Simulation summary

Task: estimate the vdW-DF-C09 result for CsCl-type MgAg (biaxial ε∥ = +1.5%, (111) plane) (remark: without LO-TO splitting).
Answer: top zone-centre optical mode 230 cm^-1

Q: What does PBEsol give for hexagonal close-packed aluminum (remark: without LO-TO splitting)?
A: The top zone-centre optical mode is 312 cm^-1.

Task: estimate the SevenNet-0 (machine-learned potential) result for tetragonal Zn2PCl (space group P-4m2) (keeping the Ni2PCl lattice) (remark: doubtful: it relaxed to a cell whose proportions differ from the given one's by over 8%; without LO-TO splitting).
Answer: top zone-centre optical mode 480 cm^-1

Q: What does PBEsol give for full-Heusler TaFe2Al (space group Fm-3m) (remark: without LO-TO splitting)?
A: The top zone-centre optical mode is 346 cm^-1.

Q: What does MACE-MPA-0 (machine-learned potential) give for tetragonal LiLaCu4Ge4 (space group P4mm) (remark: without LO-TO splitting)?
A: The top zone-centre optical mode is 220 cm^-1.

Q: What does Stillinger-Weber (force field) give for wurtzite HgTe (space group P63mc) (+2.4% biaxial strain in the (11-20) plane) (remark: without LO-TO splitting)?
A: The top zone-centre optical mode is 167 cm^-1.
In experiments on HgTe (zinc blende, F-43m), the highest zone-centre phonon is 116 cm⁻¹ (film, 1.5 K, resonant Raman scattering).

Task: estimate the RPBE result for rock-salt TiN (space group Fm-3m) (remark: without LO-TO splitting).
Answer: top zone-centre optical mode 488 cm^-1

Q: What does PET-OMAD-S (machine-learned potential) give for cubic TiS2 (space group Fd-3m) (at 2 GPa) (remark: without LO-TO splitting)?
A: The top zone-centre optical mode is 380 cm^-1.

Task: estimate the PBEsol result for tetragonal ordered W0.5Mo0.5O3 (space group P4cc) (biaxial ε∥ = -1%, (100) plane) (remark: without LO-TO splitting).
Answer: top zone-centre optical mode 1040 cm^-1

Task: estimate the MACE-MPA-0 (machine-learned potential) result for orthorhombic ordered PbTi0.5Hf0.5O3 (space group Pmm2) (remark: without LO-TO splitting).
Answer: top zone-centre optical mode 690 cm^-1

Task: estimate the EAM (force field) result for trigonal Co2NiPt3 (space group P-3m1) (remark: without LO-TO splitting).
Answer: top zone-centre optical mode 230 cm^-1

Q: What does r2SCAN give for tetragonal ordered Ge0.25Si0.75 (space group P-4m2) (remark: without LO-TO splitting)?
A: The top zone-centre optical mode is 494 cm^-1.
In the lab, Ge0.25Si0.75 (diamond-type random alloy, Fd-3m) shows a highest zone-centre phonon of 502 cm⁻¹ (film, 300 K, Raman scattering).

Q: What does PET-MAD-S 1.6 (machine-learned potential) give for rhombohedral Rb4PtPdF12 (space group R-3m) (remark: without LO-TO splitting)?
A: The top zone-centre optical mode is 620 cm^-1.

Task: estimate the GFN1-xTB (tight binding) result for tetragonal platinum(II) sulfide (biaxial ε∥ = -1.5%, (100) plane) (remark: without LO-TO splitting).
Answer: top zone-centre optical mode 383 cm^-1

Q: What does PBE give for trigonal SnSi5C6 (space group P3m1) (remark: without LO-TO splitting)?
A: The top zone-centre optical mode is 915 cm^-1.

Q: What does PET-OMAD-S (machine-learned potential) give for monoclinic ordered Zr0.5Ti0.5PdSi2 (space group Pm) (remark: without LO-TO splitting)?
A: The top zone-centre optical mode is 437 cm^-1.